When hexagonal Ti$_{3}$IrGa$_{5}$ (space group P$\bar{6}$2m, hexagonal) is calculated with GGA-PBEsol, the formation enthalpy is -0.5 eV/atom.
When LaAgSeS (space group P3m1) is calculated with AM05, the formation enthalpy is -1.3 eV/atom.
When cubic Ca$_{3}$PBr$_{3}$ (space group Pm$\bar{3}$m, cubic) is calculated with r²SCAN, the a-axis length is 5.865 Å, the density is 3.218 g/cm^3, the mean nearest-neighbour distance is 2.933 Å, the d$_{min}$(Ca–first shell) is 2.933 Å and the distance from Ca to its farthest first-shell neighbor is 2.933 Å.
When monoclinic KNaNb$_{2}$O$_{6}$ (potassium sodium niobate) (space group Pm, monoclinic) (biaxial ε$_{∥}$ = -0.75%, (001) plane) is calculated with DD-PBE0, the calculated min. direct gap is 4.465 eV.
We ran TASK on tetragonal B$_{5}$N$_{4}$As (space group I$\bar{4}$, tetragonal) (same cell size and shape as B$_{5}$N$_{4}$P) and found that its calculated min. direct gap is 4.197 eV.
We ran optB88-vdW on rhombohedral Ni$_{3}$Se$_{5}$O (space group R3, rhombohedral) (remark: doubtful: it includes the strain energy of another functional's geometry) and found that its ΔH$_{mix}$ relative to NiO$_{2}$ (P$\bar{3}$m1) and NiSe$_{2}$ (P$\bar{3}$m1) is 68.10 meV per atom.
When orthorhombic CoNiGeSi (space group Pmn2$_{1}$, orthorhombic) is calculated with LDA (remark: doubtful), the average DOS within approximately ±0.2 eV of the Fermi level is 0.340 states/eV per atom.
We ran r²SCAN on monoclinic Cd$_{3}$HgZnSTe$_{4}$ (space group Cm, monoclinic) and found that its reciprocal of the direction-averaged inverse hole effective mass is 0.173 m0, its highest zone-center phonon frequency of the computed cell is 285.9 cm⁻¹ and its ΔH$_{mix}$ relative to Cd$_{4}$ZnSTe$_{4}$ (Cm) and Hg$_{4}$ZnSTe$_{4}$ (Cm) is 13.62 meV per atom.
We ran GGA-PBEsol on Cu3Ti-type Cu$_{3}$Sn (biaxial ε$_{∥}$ = -3.6%, (010) plane) and found that its cell volume per atom is 13 Å3/atom. In the lab, unstrained Cu3Sn (Pmmn) shows a volume of 14.05 Å³/atom (diffraction).
We ran HSE06 on orthorhombic Nb$_{2}$Mo$_{4}$IrPt (space group Pmmm, orthorhombic) and found that its calculated energy band gap is 0.0 eV.
We ran GGA-PBEsol on monoclinic ZnSiO$_{3}$ (zinc metasilicate) (space group C2/m, monoclinic) and found that its Hill-averaged shear modulus G$_{H}$ is 64.12 GPa, its VRH Young's modulus is 171.9 GPa, its Poisson's ratio ν$_{H}$ in the Hill approximation is 0.341, its polycrystalline longitudinal sound velocity is 7.314 km/s and its transverse sound velocity v$_{t}$ of the polycrystalline aggregate is 3.593 km/s.
When orthorhombic Ag$_{4}$Al$_{3}$ (space group Immm, orthorhombic) is calculated with BEEF-vdW, the calculated energy band gap is 0.0 eV.
When rhombohedral Gd$_{2}$Ru$_{3}$Pt (space group R$\bar{3}$m, rhombohedral) is calculated with HSE06, the cell volume per atom is 18 Å3/atom.
We ran HSE06+BSE on RbK₂InCl₄ (space group P2/m) and found that its ground-state direct-exciton binding energy is 1.070 eV, its E$_{opt}$ (first bright exciton) is 3.344 eV and its refractive index n at 589 nm with electron-hole interaction is 1.982.
We ran GGA-PBEsol on orthorhombic TiW$_{3}$CN$_{3}$ (space group Pmm2, orthorhombic) and found that its lowest zone-centre optic mode frequency (negative when imaginary) is 114.2 cm⁻¹, its λ is 0.305 and its mean free path l$_{e}$ of conduction electrons at 300 K is 9.396 nm.
We ran HSE06 on Li2TlPBr6 (space group R-3) and found that its calculated energy band gap is 2.8 eV.